{"formula": "BaSr2O3", "sg": "P-3m1", "case": "neutral Sr vacancy, 24-atom cell", "xc": "GGA-PBEsol", "average outward displacement of the defect's nearest neighbors [Å]": 0.242, "largest displacement of a host atom [Å]": 0.264}
{"formula": "MoReS4 (molybdenum rhenium sulfide)", "sg": "Pmma", "case": "isolated sheet, 2 monolayers", "xc": "optB88-vdW", "cleavage energy Ecl [J m⁻²]": 0.51}
{"formula": "AlN (aluminum nitride)", "xc": "HSE06@PBE", "calculated VBM–CBM gap [eV]": 5.32, "measured": "band gap = 6.28 eV"}
{"formula": "TaWC", "sg": "P3m1", "case": "(11-20) surface, 6.1 Å film", "xc": "GGA-PBEsol", "surface energy per unit area [J m⁻²]": 3.85}
{"formula": "MnP-type NiGe (0 1 0) surface", "case": "slab thickness = 3.5 Å", "xc": "RPBE", "electronic density of states near the Fermi level (within about 0.2 eV) [states/eV per atom]": 0.703}
{"formula": "Mg5Zn2O7 (magnesium zinc oxide)", "sg": "C2/m", "case": "(1 0 0) slab, slab thickness = 9.4 Å", "xc": "GGA-PBEsol", "mean NN distance [Å]": 2.039, "slab thickness d between the centres of the outermost atoms [Å]": 8.735, "min. internuclear distance [Å]": 1.974}
{"formula": "WMoS2Se2", "sg": "P3m1", "case": "neutral S-on-Se antisite (site 3 of 4), 36-atom cell", "xc": "PBE0", "calculated largest gap near EF [eV]": 1.570, "calculated occupied-unoccupied gap [eV]": 1.570, "measured": "WMoS2Se2 (alloy, P63/mmc): optical gap = 1.74 eV (nanostructure, UV-Vis absorbance)"}
{"formula": "Hf2S2SeTe", "sg": "P3m1", "case": "neutral hafnium vacancy (V_Hf) (6-fold site), calculated in a cell of 24 atoms", "xc": "rev-vdW-DF2", "remark": "doubtful: the cell, or its vacuum, may be too small for this result", "electronic density of states near the Fermi level (within about 0.4 eV) [states/eV per atom]": 0.196}
{"formula": "rock-salt CaTe", "sg": "Fm-3m", "case": "(110) surface, 15.6 Å film", "xc": "revPBE", "remark": "doubtful: it includes the strain energy of another functional's geometry", "surface energy per unit area [J m⁻²]": 0.51}
{"formula": "HfO2 (hafnium oxide)", "sg": "P4_2/nmc", "case": "(1 0 0) slab, slab thickness = 5.4 Å", "xc": "PBE0@PBE", "E_vac − E_VBM [eV]": 6.45}
{"formula": "Mo", "sg": "Im-3m", "case": "(111) surface, 4.5 Å film", "xc": "MEAM (force field)", "surface energy per unit area [J m⁻²]": 3.14, "measured": "Mo (bcc, Im-3m): mean surface energy = 2.2 J/m²"}
{"formula": "SnSb2S2Te2", "sg": "R-3m", "xc": "r²SCAN", "unit-cell parameter a [Å]": 4.161, "c-axis length [Å]": 38.05, "mass density [g/cm3]": 5.952, "mean NN distance [Å]": 2.911, "min. internuclear distance [Å]": 2.839}